We ran DFT-PBEsol on SmPdP in P63/mmc and found that its lattice parameter a is 4.132 Å and its unit-cell parameter c is 7.921 Å. In the lab, SmPdP (P63/mmc) shows a = 4.198, c = 7.576 Å (Ni2In type).

We ran DFT-r2SCAN on Pd₃Hg₄ in Immm, orthorhombic and found that its lattice parameter a is 3.044 Å, its unit-cell edge length b is 3.723 Å, its unit-cell parameter c is 22.93 Å, its ρ is 14.34 g cm⁻³, its mean distance to the closest neighbouring atom is 2.866 Å and its mean bond length at the Hg site for 12-fold coordination is 3.015 Å.

When Zn substituting for Rh in Ba6RhPd2Au in R3 (1 in 4) is calculated with DFT-r2SCAN, the lattice parameter a is 7.993 Å, the unit-cell parameter c is 21.51 Å, the ⟨d⟩ from the doped site to its 7 NNs is 3.252 Å and the ΔV/V (per-atom volumes) is 1.409 %.

When GaAl6PAs6 in R3m is calculated with DFT-r2SCAN, the lattice parameter a is 3.993 Å and the unit-cell parameter c is 68.47 Å.

When Sc4Pt2Ag in R-3m is calculated with DFT-r2SCAN, the lattice parameter a is 4.664 Å, the unit-cell parameter c is 22.41 Å, the ρ is 8.001 g cm⁻³, the mean distance to the closest neighbouring atom is 2.778 Å and the shortest interatomic distance is 2.737 Å.

When WMoSe₂Te₂ in P-3m1, trigonal is calculated with r2SCAN+D3(BJ), the lattice parameter a is 3.407 Å and the unit-cell parameter c is 27.26 Å.

We ran DFT-r2SCAN on a Ga-for-Ni substitution (site 2 of 5) in Fe₄Co₂PtNi₉ in Pmmm, orthorhombic (11.1% Ga-doped) and found that its lattice parameter a is 3.623 Å, its unit-cell edge length b is 3.642 Å, its unit-cell parameter c is 13.87 Å, its ⟨d⟩ from the doped site to its 12 NNs is 2.523 Å and its ΔV/V (per-atom volumes) is 1.688 %.

When iron monoboride (FeB) in Pnma, orthorhombic is calculated with DFT-PBEsol, the lattice parameter a is 5.319 Å, the unit-cell edge length b is 2.939 Å, the unit-cell parameter c is 3.958 Å, the ρ is 7.155 g cm⁻³, the mean distance to the closest neighbouring atom is 1.955 Å and the mean bond length at the Fe site for 7-fold coordination is 2.120 Å. Measurements on it find a = 5.502, b = 2.948, c = 4.06 Å (300 K, diffraction, on the paper's own axes) and a density of 6.75 g/cm³.

We ran DFT-r2SCAN on a Ga-for-Hg substitution in MgHgZn₂Te₄ in I-4, tetragonal (substitution level 1/4) and found that its lattice parameter a is 6.373 Å, its unit-cell parameter c is 12.39 Å, its ⟨d⟩ from the doped site to its 4 NNs is 2.801 Å and its ΔV/V (per-atom volumes) is -0.090 %.

When Cu substituting for Cr in CrSnO2 in P63/mmc (1 in 8) is calculated with DFT-r2SCAN, the lattice parameter a is 3.060 Å, the unit-cell parameter c is 12.96 Å, the ⟨d⟩ from the doped site to its 6 NNs is 2.105 Å and the ΔV/V (per-atom volumes) is -0.899 %.

When a Sr-for-In substitution in InSiTe₃ in P-31m, trigonal (25% Sr-doped) is calculated with r2SCAN+D3(BJ), the lattice parameter a is 7.127 Å, the unit-cell parameter c is 7.300 Å, the ⟨d⟩ from the doped site to its 6 NNs is 3.271 Å and the ΔV/V (per-atom volumes) is 2.475 %.

When a vanadium-for-Sn substitution in Cu₂HgSnS₄ in I-42m, tetragonal (substitution level 1/4) is calculated with DFT-r2SCAN, the lattice parameter a is 5.567 Å, the unit-cell parameter c is 10.80 Å, the ⟨d⟩ from the doped site to its 4 NNs is 2.255 Å and the ΔV/V (per-atom volumes) is -1.946 %.

We ran DFT-r2SCAN on V₃WMn₄ in Pmmm, orthorhombic and found that its lattice parameter a is 2.893 Å, its unit-cell edge length b is 4.092 Å and its unit-cell parameter c is 8.157 Å.

When Sc₃Ga₃Al₂N₈ in Cmm2, orthorhombic is calculated with DFT-r2SCAN, the lattice parameter a is 6.507 Å, the unit-cell edge length b is 6.522 Å and the unit-cell parameter c is 9.213 Å.

We ran DFT-r2SCAN on a F-for-O substitution (site 2 of 4) in Ti₃SnO₈ in P2, monoclinic (substitution level 1/32) and found that its lattice parameter a is 4.601 Å, its unit-cell edge length b is 5.591 Å, its unit-cell parameter c is 5.000 Å, its ⟨d⟩ from the doped site to its 3 NNs is 2.153 Å and its ΔV/V (per-atom volumes) is 0.657 %.

When a Cu-for-Ir substitution in Cu3Au-type VIr₃ (substitution level 1/24) is calculated with DFT-r2SCAN, the lattice parameter a is 3.804 Å, the ⟨d⟩ from the doped site to its 12 NNs is 2.691 Å and the ΔV/V (per-atom volumes) is -0.421 %.